| Compound | Symmetry | System | Functional | Remark | Result | observed |
|---|---|---|---|---|---|---|
| C3H5AuClN | P21/m, No. 11 | at 2 GPa | r²SCANh | - | theoretical lowest direct bandgap 4.320 eV | - |
| 1T-NbS2 | - | ε_[1-100] = -1.2%, uniaxial | OFR2 | - | theoretical energy gap 0.00 eV | unstrained NbS2 (P63/mmc): band gap 0 eV (a metal, no gap) |
| rhombohedral NbKO3 | - | - | r²SCAN | - | electron effective mass 0.79 m₀ | - |
| CoRuW2 | P4/mmm, No. 123 | - | GGA-PBEsol | - | bulk modulus K 318 GPa | - |
| wurtzite HgTe | - | - | Stillinger-Weber (force field) | - | Hill shear modulus 14.44 GPa; VRH Young's modulus 38.89 GPa; c11 62.67 GPa; c12 33.65 GPa; c13 30.61 GPa; c33 65.71 GPa | HgTe (F-43m): shear modulus 14.7 GPa, Young's modulus 39.4 GPa (290 K, Hill average from single-crystal stiffnesses) |
| HfZnO3 | R3c, No. 161 | - | r²SCAN0 | - | cell volume per atom 11.3 Å³/atom | - |
| Sb4TeSe3Cl4 | P3m1, No. 156 | - | PET-OMAD-S+D3(BJ) (machine-learned potential) | - | bulk modulus K 30 GPa | - |
| RuIrNi2Al4 | Pmm2 | - | r²SCAN | - | lattice constant a 2.983 Å; b 4.113 Å; lattice parameter c 8.223 Å; D_calc 8.537 g/cc; nearest-neighbor distance averaged over all atoms 2.504 Å | - |
| LiCN | Pnma, No. 62 | +2.4% [001]/[010] shear strain | HSE | - | nearest-neighbor distance averaged over all atoms 1.463 Å; minimum first-shell distance around Li 2.053 Å; maximum distance from Li to its first-shell neighbors 2.153 Å | - |
| 1T-NbSe2 | P-3m1 | - | rev-vdW-DF2 | - | E_f -0.85 eV/atom | - |
| LiSe | Cmce, No. 64 | - | DD-r²SCANH | - | theoretical energy gap 2.27 eV | - |
| AlScY2N4 | Pmm2, No. 25 | - | RPA@r²SCAN | - | E_f -1.66 eV/atom | - |
| Cu5NiRh4 | P3m1, No. 156 | +1% (0001) biaxial strain | HISS | - | net magnetization 0.49 μB/atom | - |
| Ni5Co | P-62m, No. 189 | -2% (0001) biaxial strain | EAM (force field) | - | E(ε) − E(0) 11.42 meV/atom; ⟨σ∥⟩ (tension positive) -8.666 GPa | - |
| Mg3Cd4Se7 | R3m | - | GGA-PBEsol | - | directionally averaged hole effective mass (harmonic mean) 0.300 m₀; Hill shear modulus 15.20 GPa; VRH Young's modulus 41.39 GPa; c11 75.14 GPa; c12 39.84 GPa | - |
| V2MnBaK2O8 | P-3m1, No. 164 | - | r²SCAN | - | electron effective mass 1.90 m₀ | - |
| rock salt GaN | - | +1.5% (110) biaxial strain | GFN1-xTB (tight binding) | - | E(ε) − E(0) 3.297 meV/atom; ⟨σ∥⟩ (tension positive) 3.026 GPa | - |
| VTe2 | P-6m2, No. 187 | spin polarization neglected | optPBE-vdW | - | cell volume per atom 27.1 Å³/atom | VTe2 (C2/m): volume 24.47 Å³/atom (diffraction) |
| CoSc2Mg2 | I4/mmm, No. 139 | at 2 GPa | PBEsol+SOC | doubtful: the k-mesh, or the interpolation on it, may be too coarse | maximum spin magnetic moment on a single atom 0.624 μB | - |
| Al4La3Ge2 | C2/m, No. 12 | - | HSE | - | elastic-constant Debye temperature TD 385.1 K | - |
| ZrHfSc6Mg4 | I4/mmm, No. 139 | - | HISS | - | theoretical energy gap 0.00 eV | - |
| AlCo4Ta3 | P4/mmm, No. 123 | - | MS0 | - | density of electronic states g(E) within roughly 0.2 eV on either side of the Fermi level 0.422 states/eV per atom | - |
| ordered Hf1.5Ti0.5Pt3 | Amm2, No. 38 | +0.5% (001) biaxial strain | r²SCAN | - | density of electronic states g(E) within roughly 0.2 eV on either side of the Fermi level 0.471 states/eV per atom; E(ε) − E(0) 0.910 meV/atom; ⟨σ∥⟩ (tension positive) 1.774 GPa | - |
| 4H-Ag | P63/mmc, No. 194 | ε_[0001] = -1%, uniaxial | mBEEF | - | cell volume per atom 17.4 Å³/atom | unstrained Ag (P63/mmc): volume 18.04 Å³/atom (diffraction) |
| AlAgTe2 | Amm2, No. 38 | - | MACE-MPA-0 (machine-learned potential) | - | bulk modulus K 33 GPa | - |
| MoTaCN | P3m1, No. 156 | -0.5% (0001) biaxial strain | r²SCAN | - | lattice constant a 2.921 Å; lattice parameter c 23.04 Å; D_calc 11.82 g/cc; nearest-neighbor distance averaged over all atoms 2.195 Å; minimum first-shell distance around N 2.167 Å; maximum distance from N to its first-shell neighbors 2.253 Å | - |
| AgCu3Bi3 | I4mm | - | HSE | - | E_f 0.13 eV/atom | - |
| MoNb2HfAs4 | Pmm2, No. 25 | - | r²SCAN | doubtful: the average over energy may be far from the value at the Fermi level itself, and can even change the other way | density of electronic states g(E) within roughly 0.2 eV on either side of the Fermi level 0.244 states/eV per atom | - |
| BiO2 | I41/amd, No. 141 | - | MS-B86bl | - | E_f -0.78 eV/atom | - |
| Ba2HfO4 | I4/mmm | - | B3PW91 | - | theoretical energy gap 5.23 eV | - |
| ZrTeSe4 | C2/m, No. 12 | +3% (100) biaxial strain | GW (G₀W₀@r²SCAN) | - | theoretical lowest direct bandgap 0.927 eV | - |
| RuTi2O6 | P312 | -1.5% biaxial strain in the (0001) plane | PET-OMat-S (machine-learned potential) | - | cell volume per atom 10.4 Å³/atom | - |